First-principles data

[TPSSh] Sb₂SSe₂ in Cc: calculated smallest direct gap = 1.398 eV; vs measured: Sb2SSe2 (alloy, Pnma): band gap 1.25 eV (nanostructure, optical absorption)
[PET-OMat-S (machine-learned potential)] ordered Cd₀.₄Zn₀.₆Te in I-4m2: shear modulus (Hill average) = 18.12 GPa, Young's modulus (Hill average) = 47.10 GPa, elastic constant C11 = 67.19 GPa, elastic constant C12 = 18.03 GPa, elastic constant C13 = 31.84 GPa, elastic constant C33 = 55.20 GPa
[GGA-PBEsol] TiMo₂ in P6₃/mmc: density of states within about 0.4 eV of the Fermi level = 0.776 states/eV per atom, shear modulus (Hill average) = 63.50 GPa, Young's modulus (Hill average) = 172.9 GPa, elastic constant C11 = 319.3 GPa, elastic constant C12 = 159.4 GPa, elastic constant C13 = 154.3 GPa
[r²SCAN] Sn₅S₃SeTe in R3m (remark: doubtful: the gap is so narrow that the bands may be inverted): mean electron effective mass = 0.15 m_e
[HSE] Sr₂AuSn in Amm2: calculated band gap = 0.0 eV
[PBEsol+DMFT] Nb₂MnIn in P4/mmm, biaxial ε_∥ = -1%, (001) plane: largest lasting moment of a d shell in the paramagnet = 0.308 μB, largest instantaneous moment of a d shell = 1.887 μB, mass enhancement of the quasiparticles = 1.255
[RS-DDH] CoAg₃C₆N₆ in P-31m: calculated band gap = 5.8 eV
[r²SCAN] Au₂AgCo₂Zn₂ in C2/m: volume = 15 Å³/atom
[TPSS] BAl₂P₂As in P3m1 (remark: doubtful: it includes the strain energy of another functional's geometry): formation energy = -0.3 eV/atom
[r2SCAN+rVV10] PdSe₂ in P6₃/mmc: volume = 21 Å³/atom; vs measured: PdSe2 (Pbca): volume 21.20 Å³/atom (diffraction)
[DFT-LDA] CsZnP in P-6m2: elastic Debye temperature = 263.5 K
[r²SCAN] Ag₂CO₃ in P2₁/m, -1% strain applied along the [001] axis: volume = 12 Å³/atom; vs measured: unstrained Ag2CO3 (P21/m): volume 12.57 Å³/atom (diffraction)
[GGA-PBEsol] Rh5Ni3 in I-4m2: volume = 12 Å³/atom
[r²SCAN] Mn₃PtPdNi₇ in Fmmm: density of states within about 0.4 eV of the Fermi level = 0.637 states/eV per atom, spin polarisation near the Fermi level = -33.05 %, largest spin moment on one atom = 3.843 μB
[TM] VCd₁₂ in Im-3: density of states within about 0.4 eV of the Fermi level = 0.468 states/eV per atom, spin polarisation near the Fermi level = 12.66 %, largest spin moment on one atom = 2.416 μB
[optPBE-vdW] ordered Hf₀.₅Zr₀.₅V₂ in Cm, in the ZrTaV₄ lattice: density of states within about 0.4 eV of the Fermi level = 1.622 states/eV per atom
[r²SCAN] Ru₃PtAl₄ in R-3m, biaxial ε_∥ = +0.75%, (0001) plane: lattice constant a = 4.259 Å, lattice constant c = 20.64 Å, density = 9.314 g/cm³, mean distance to the nearest neighbour = 2.557 Å, shortest distance from Ru to its first shell of neighbours = 2.517 Å, longest distance from Ru to its first shell of neighbours = 3.033 Å
[HSE] SrZrO₃ in Pnma, +2.4% strain applied along the [100] axis: calculated band gap = 5.3 eV
[HSE06+D3] Ne in Fm-3m (remark: doubtful: two programs disagree under rVV10): volume = 19 Å³/atom
[RPA@r2SCAN] Ir₃Au in R-3m: energy relative to the I4/mmm structure = -166.0 meV/atom
[GGA-PBEsol] Mg₂Cd₂ZnSe₅ in Imm2: shear modulus (Hill average) = 16.85 GPa, Young's modulus (Hill average) = 45.67 GPa, Poisson's ratio (Hill average) = 0.355, longitudinal speed of sound in a polycrystal = 4.014 km/s, transverse speed of sound in a polycrystal = 1.902 km/s
[r²SCAN] RbRh₃O₆ in C2/m, in the RbCo₃O₆ lattice: calculated band gap = 0.0 eV
[GGA-PBEsol] Ba₃Zn₂Sn₄ in C2/m, biaxial ε_∥ = +2%, (001) plane: volume = 32 Å³/atom
[PET-OMat-S (machine-learned potential)] Si₅Se₇ in C2/m (remark: doubtful: it relaxed to a cell whose proportions differ from the given one's by over 8%): bulk modulus = 21 GPa
[GGA-PBEsol] Ga₂AlP₃ in C222: transverse speed of sound in a polycrystal = 3.764 km/s, elastic Debye temperature = 456.8 K
[r2SCAN+D3(BJ)] ZrOTe in P63mc: reflectance at 589 nm = 33.56 %, refractive index at 589 nm = 3.395, extinction coefficient at 589 nm = 1.060, refractive index at 193 nm = 2.078, extinction coefficient at 193 nm = 1.906
[HSE] CoZr₄N₅ in I4/m, antiferromagnetic order between adjacent (110) planes: density of states within about 0.4 eV of the Fermi level = 0.177 states/eV per atom, largest spin moment on one atom = 2.158 μB, energy relative to the ferromagnetic start = 38.92 meV per Co atom
[r²SCAN] CrTi₂NbN₄ in C2/m: density of states within about 0.2 eV of the Fermi level = 0.524 states/eV per atom, spin polarisation near the Fermi level = 25.98 %, largest spin moment on one atom = 2.331 μB
[PET-MAD-S 1.6 (machine-learned potential)] B₇As₃Sb₄ in R3: formation energy = 0.2 eV/atom
[rev-vdW-DF2] CdBi₂S₄ in R-3m: lowest optical phonon at the zone centre (negative if imaginary) = 35.34 cm⁻¹
[GGA-PBEsol] tetragonal SrSnO3 in I4/mcm, +3% biaxial strain in the (001) plane, other dimensions held (remark: doubtful): hole mass (harmonic mean over directions) = 1.811 m_e
[MACE-MPA-0 (machine-learned potential)] CoCu₂AuIn₂ in P-4m2: formation energy = 0.1 eV/atom